Benchmark for CaB6 (Pm-3m)

### Volume
| source | value | notes |
|---|---|---|
| expt. | 10.21 Å³/atom | diffraction |
| expt. | 10.17 Å³/atom | diffraction |
| PET-MAD-S 1.6 (machine-learned potential) | 10.05 Å³/atom | calculated |
| BLYP | 10.32 Å³/atom | calculated |
| r²SCAN | 10.11 Å³/atom | calculated |
| GGA-PBE | 10.19 Å³/atom | calculated |
| PBE0 | 10.1 Å³/atom | calculated |
| r²SCAN+D3 | 10.01 Å³/atom | calculated |
| vdW-DF3-opt2 | 10.03 Å³/atom | calculated |
| B3LYP | 10.17 Å³/atom | calculated |
| GGA-PBEsol | 10.06 Å³/atom | calculated |
| PET-OMat-S (machine-learned potential) | 10.18 Å³/atom | calculated |
| HSEsol | 9.99 Å³/atom | calculated |
| HSE | 10.1 Å³/atom | calculated |
| WC | 10.09 Å³/atom | calculated |
| DFT-LDA | 9.789 Å³/atom | calculated |